First-principles data

Compound	Symmetry	System	observed	Functional	Result
anatase HfO2	I41/amd	+2% uniaxial strain along [001]	unstrained HfO2 (phase not stated): thermal conductivity 1.14 W/(m K) (298 to 698 K), thermal conductivity 1.73 W/(m K) (ceramic, density 9.0 g/cm3)	r2SCAN	softest optical mode frequency at q = 0 (negative if unstable) 120.3 cm^-1; mean phonon thermal conductivity κ$_{ph}$ at a temperature of 300 K 17.46 W/m·K; κ$_L$ perpendicular to c at 300 K 21.16 W/m·K; κ$_L$ along the c axis at 300 K 10.06 W/m·K; average lattice thermal conductivity of the isotopically pure crystal at 300 K 17.54 W/m·K
TaNiSi	F$\bar{4}$3m	+1% equibiaxial strain in (001)	-	HSE06	softest optical mode frequency at q = 0 (negative if unstable) 231.9 cm^-1
GeO$_2$	Pna2$_1$	-1% uniaxial strain parallel to [100]	unstrained GeO2 (P42/mnm): electronic permittivity 4.1 (in the basal plane); unstrained GeO2 (quartz, P3121): refractive index 1.735	PBEsol	softest optical mode frequency at q = 0 (negative if unstable) 84.23 cm^-1; average ε$_∞$ 2.895; long-wavelength refractive index n$_∞$ averaged over polarisation directions 1.702
α-BaZrP$_2$O$_8$	C2/m	-	-	r2SCAN+D3(BJ)	softest optical mode frequency at q = 0 (negative if unstable) 43.04 cm^-1; average ε$_∞$ 2.911; long-wavelength refractive index n$_∞$ averaged over polarisation directions 1.706
Hg$_3$S$_2$Se	Cmc2$_1$	-	-	PET-OMat-S+D3(BJ) (machine-learned potential)	softest optical mode frequency at q = 0 (negative if unstable) 20.13 cm^-1; mean phonon thermal conductivity κ$_{ph}$ at a temperature of 300 K 0.435 W/m·K; average lattice thermal conductivity of the isotopically pure crystal at 300 K 0.435 W/m·K
Pt$_5$Cd	P4/mmm	-	-	HSE06	softest optical mode frequency at q = 0 (negative if unstable) 30.32 cm^-1
Cu$_2$CdSiSSe$_3$	Cm	-	-	LDA	softest optical mode frequency at q = 0 (negative if unstable) 50.05 cm^-1
NiAg4Sn	C2/m	-	-	r2SCAN	softest optical mode frequency at q = 0 (negative if unstable) 52.35 cm^-1
Fe2P-type Pd$_2$Ge	-	-2% equibiaxial strain in (0001)	-	PET-OMat-S (machine-learned potential)	softest optical mode frequency at q = 0 (negative if unstable) 49.72 cm^-1
RbNaZnS2	C2/c	on the lattice of CsNaZnS2	-	PBEsol	softest optical mode frequency at q = 0 (negative if unstable) 32.07 cm^-1; average ε$_∞$ 4.092; long-wavelength refractive index n$_∞$ averaged over polarisation directions 2.023
Mg$_2$BeZnS$_4$	R3m	-	-	PET-OMat-S (machine-learned potential)	softest optical mode frequency at q = 0 (negative if unstable) 30.84 cm^-1; mean phonon thermal conductivity κ$_{ph}$ at a temperature of 300 K 7.522 W/m·K; κ$_L$ perpendicular to c at 300 K 9.049 W/m·K; κ$_L$ along the c axis at 300 K 4.469 W/m·K; average lattice thermal conductivity of the isotopically pure crystal at 300 K 7.738 W/m·K
ordered PtSi$_{0.25}$Ge$_{0.75}$	Pmm2	-	-	PBEsol	softest optical mode frequency at q = 0 (negative if unstable) -44.15 cm^-1
WFe$_2$	Fd$\bar{3}$m	-	-	PBEsol	softest optical mode frequency at q = 0 (negative if unstable) 86.69 cm^-1
Mo$_2$TiSe$_6$	C2/m	with the lattice vectors of Zr$_2$TiSe$_6$	-	rVV10	softest optical mode frequency at q = 0 (negative if unstable) -115.2 cm^-1
Ni$_3$Pb	P6$_3$/mmc	-	-	HSE06	softest optical mode frequency at q = 0 (negative if unstable) 79.39 cm^-1
BaInP	P3m1	-	-	PBEsol	softest optical mode frequency at q = 0 (negative if unstable) 91.35 cm^-1; mean phonon thermal conductivity κ$_{ph}$ at a temperature of 300 K 3.392 W/m·K; κ$_L$ perpendicular to c at 300 K 3.512 W/m·K; κ$_L$ along the c axis at 300 K 3.153 W/m·K; average lattice thermal conductivity of the isotopically pure crystal at 300 K 3.399 W/m·K
HfNbZnC	P$\bar{3}$m1	-	-	PBEsol	softest optical mode frequency at q = 0 (negative if unstable) 52.08 cm^-1; ab-plane electron-phonon resistivity at 300 K 61.71 μΩ cm; c-axis electron-phonon resistivity at 300 K 140.4 μΩ cm; λ$_e$-ph 0.925; electronic mean free path ℓ at 300 K 2.370 nm
SrTa2O6	C2/m	-	-	r2SCAN	softest optical mode frequency at q = 0 (negative if unstable) 106.0 cm^-1; mean phonon thermal conductivity κ$_{ph}$ at a temperature of 300 K 7.237 W/m·K; average lattice thermal conductivity of the isotopically pure crystal at 300 K 7.247 W/m·K
ordered AlP$_{0.6}$As$_{0.4}$	R3m	-	-	HSE06	softest optical mode frequency at q = 0 (negative if unstable) 63.63 cm^-1
Sn2C3Si3	Cmm2	-	-	PBEsol	softest optical mode frequency at q = 0 (negative if unstable) -137.2 cm^-1
Zr$_2$S	P6$_3$/mmc	+0.75% uniaxial strain parallel to [0001]	-	HSE06	softest optical mode frequency at q = 0 (negative if unstable) 87.95 cm^-1
Zr$_2$N$_2$Se	P6$_3$/mmc	-1% equibiaxial strain in (0001)	-	HISS	softest optical mode frequency at q = 0 (negative if unstable) 74.48 cm^-1
CoSb$_3$	Im$\bar{3}$	-	thermal conductivity 5 W/(m K) (skutterudite, 300 K)	PBEsol	softest optical mode frequency at q = 0 (negative if unstable) 78.57 cm^-1; mean phonon thermal conductivity κ$_{ph}$ at a temperature of 300 K 11.38 W/m·K; average lattice thermal conductivity of the isotopically pure crystal at 300 K 11.51 W/m·K
ordered Cd$_{0.25}$Hg$_{0.25}$Zn$_{0.5}$Se	P3m1	strained +2.25% in shear between [11$\bar{2}$0] and [1$\bar{1}$00]	-	Stillinger-Weber (force field)	softest optical mode frequency at q = 0 (negative if unstable) 40.92 cm^-1
TaSnSe$_2$	P$\bar{6}$m2	-	-	rev-vdW-DF2	softest optical mode frequency at q = 0 (negative if unstable) 27.72 cm^-1
SrZn2GaSi	I4mm	-	-	r2SCAN	softest optical mode frequency at q = 0 (negative if unstable) 83.11 cm^-1
K$_3$In$_2$Br$_5$	I4/mmm	strained +2.25% in shear between [110] and [001]	-	PET-OMat-S (machine-learned potential)	softest optical mode frequency at q = 0 (negative if unstable) 17.52 cm^-1
Hf$_4$PtCo	P4/mmm	-	-	PBEsol	softest optical mode frequency at q = 0 (negative if unstable) 53.70 cm^-1
IrNiCu	I4mm	under an applied pressure of 2.5 GPa	-	PBEsol	softest optical mode frequency at q = 0 (negative if unstable) 146.4 cm^-1
Nb3Mo	Immm	-	-	SevenNet-0 (machine-learned potential)	softest optical mode frequency at q = 0 (negative if unstable) 88.66 cm^-1
TiIr7	Fm-3m	-1% biaxial strain in the (001) plane	-	r2SCAN	softest optical mode frequency at q = 0 (negative if unstable) 102.1 cm^-1
Y$_6$CoO$_{12}$	R$\bar{3}$	with the lattice vectors of Sc$_6$CoO$_{12}$	-	SevenNet-l3i5 (machine-learned potential)	softest optical mode frequency at q = 0 (negative if unstable) 104.2 cm^-1